compound & space group & theory & remark & ΔE$_{f}$ [eV atom⁻¹] & lab value \\
\hline
yttrium tantalate & P-4m2 & PBE & doubtful & -3.0 & YTaO4 (M' monoclinic, P2/c): formation enthalpy = -2067 kJ/mol, or -3.571 eV/atom (powder, 298 K, oxide melt solution calorimetry with literature oxide enthalpies) \\